With v2-sregTM, we obtain for tetragonal Mg1 Na2 Sn1 Te4 (space group I4̄, #82) a conduction-band effective mass of 0.67 m₀.
Calculations on orthorhombic Ir1 Mn1 Ni1 Pt1 (space group Pmmm, #47) with PBEsol yield a density of states N(E) averaged over approximately E_F ± 0.2 eV of 1.036 states/eV per atom, an average band velocity magnitude at E_F of 3.111 10⁵ m/s, a degree of spin polarisation around E_F of 37.15 %, a Voigt–Reuss–Hill shear modulus of 135.0 GPa, an E_Hill of 345.9 GPa and a maximum site-projected spin moment of 3.033 μB.
Calculations on hexagonal Rh1 Sb1 Sr1 (space group P6₃/mmc, #194) with PBEsol yield a lowest zone-center optical phonon frequency (negative if imaginary) of 56.63 cm^-1.
In the lab, S3 Sb2 (stibnite, Pnma) shows a band gap of 1.72 eV. With DSH, we obtain for triclinic S3 Sb2 (space group P1̄, #2) a calculated energy gap of 2.52 eV.
Calculations on trigonal Se6 Sn1 Ti1 Zr1 (space group P3m1, #156) (under uniaxial strain of +1.5% in the [0001] direction, other dimensions fixed) with GAM (remark: doubtful: the gap is so narrow that the bands may be crossed or inverted) yield a calculated E_g^dir of 0.202 eV.
Calculations on SnSi9 (space group I-4) with TASK yield a calculated energy gap of 1.02 eV.
With PBEsol, we obtain for orthorhombic Ba4 S1 Se3 (space group Cmmm, #65) ((100) biaxial strain, ε = +2.4%) a static dielectric constant κ of 15.6.
With r2SCAN, we obtain for CuAl2-type Ta₂Ni (space group I4/mcm, #140) (+2% equibiaxial strain in (100), other strain components zero) a density of states N(E) averaged over approximately E_F ± 0.2 eV of 0.879 states/eV per atom, a strain energy E_s of 19.32 meV per atom and an avg. in-plane stress (+ = tension) of 9.598 GPa.
Calculations on HfTi2C3 (space group P-3m1) (at 15 GPa) with optB88-vdW yield a volume of 12.3 Å3/atom.
With WC, we obtain for trigonal Ag2 Ca3 P4 Zn2 (space group P3̄m1, #164) a density of states N(E) averaged over approximately E_F ± 0.4 eV of 0.100 states/eV per atom.
With PET-OMat-S (machine-learned potential), we obtain for cubic Ir1 Mg1 Sc1 Si1 (space group F4̄3m, #216) a volume of 15.6 Å3/atom.
With PET-OMat-S (machine-learned potential), we obtain for Sn2Si5Ge (space group Pm) an E_form of 0.10 eV per atom.
With HSE06, we obtain for triclinic In3 Sb1 Te4 Zn1 (space group P1, #1) a lowest zone-center optical phonon frequency (negative if imaginary) of 51.34 cm^-1.
With r2SCAN+rVV10, we obtain for AlSnTe3 (space group P-31m) a lowest zone-center optical phonon frequency (negative if imaginary) of 32.04 cm^-1.
Calculations on trigonal Nb1 Ni2 Ti1 Zn2 (space group P3̄m1, #164) with r2SCAN yield a density of states N(E) averaged over approximately E_F ± 0.2 eV of 0.423 states/eV per atom, a free-carrier plasma energy averaged over all directions of 4.320 eV, an ω_p (basal plane) of 3.368 eV, a bare c-axis plasma frequency ω_p,c of 5.771 eV, a ρ × λ (directional average) of 13.39 10⁻¹⁶ Ω m² and an in-plane ρ_0 × λ (⊥ c) of 18.35 10⁻¹⁶ Ω m².
With PBEsol, we obtain for monoclinic Cd1 Cu2 S1 Sn1 Te3 (space group Cm, #8) (at 1.5 GPa) a density of states N(E) averaged over approximately E_F ± 0.2 eV of 0.045 states/eV per atom.
Calculations on monoclinic As1 Ge1 P1 Zn1 (space group Cc, #9) with r2SCAN yield a hole effective mass (harmonic mean over directions) of 0.173 m₀ and a largest normal-mode wavenumber at the simulation cell's Brillouin-zone center of 374.3 cm^-1.
Calculations on PoTe3Se8 (space group P2/m) with rVV10 yield a bulk modulus B of 33 GPa.
With HISS, we obtain for rhombohedral Cu1 Ni1 Ru2 (space group R3̄m, #166) a density of states N(E) averaged over approximately E_F ± 0.2 eV of 0.750 states/eV per atom and an average band velocity magnitude at E_F of 5.077 10⁵ m/s.
With PET-OMat-S+D3(BJ) (machine-learned potential), we obtain for monoclinic Bi1 Ge1 Rb2 Sb1 Sn1 (space group Cm, #8) a Voigt–Reuss–Hill shear modulus of 12.90 GPa, an E_Hill of 32.88 GPa, a largest normal-mode wavenumber at the simulation cell's Brillouin-zone center of 196.2 cm^-1, a Rb₂Sn₂SbBi–Rb₂Ge₂SbBi mixing energy (P3m1 endmembers as reference) of 4.165 meV per atom, a Voigt-Reuss-Hill Poisson ratio ν_VRH of 0.274 and a longitudinal wave velocity of the polycrystalline aggregate of 2.828 km s⁻¹.
With HSE06, we obtain for rhombohedral Bi1 In1 O6 Sb1 Sc1 (space group R3, #146) (at 6 GPa) a calculated energy gap of 3.77 eV.
Experiment gives unstrained TeO2 (alpha-TeO2 (paratellurite), P41212) a smallest direct gap of 3.79 eV (powder, diffuse reflectance spectroscopy). Calculations on TeO2 (space group C2) (+3% biaxial strain in the (100) plane, other dimensions held) with HISS yield a calculated E_g^dir of 5.027 eV.
In experiments on unstrained Co1 Fe2 Ge1 (F-43m), the saturation moment per atom is 1.35 μB (polycrystal, 5 K, SQUID magnetometry at 5 T). Calculations on tetragonal Co1 Fe2 Ge1 (space group P4/mmm, #123) ((100) biaxial strain, ε = +1%) with optB88-vdW yield a net magnetization of 1.32 μB/atom.
With BEEF-vdW, we obtain for hexagonal Mg2 Mn3 O8 (space group P6₃mc, #186) a maximum site-projected spin moment of 2.801 μB.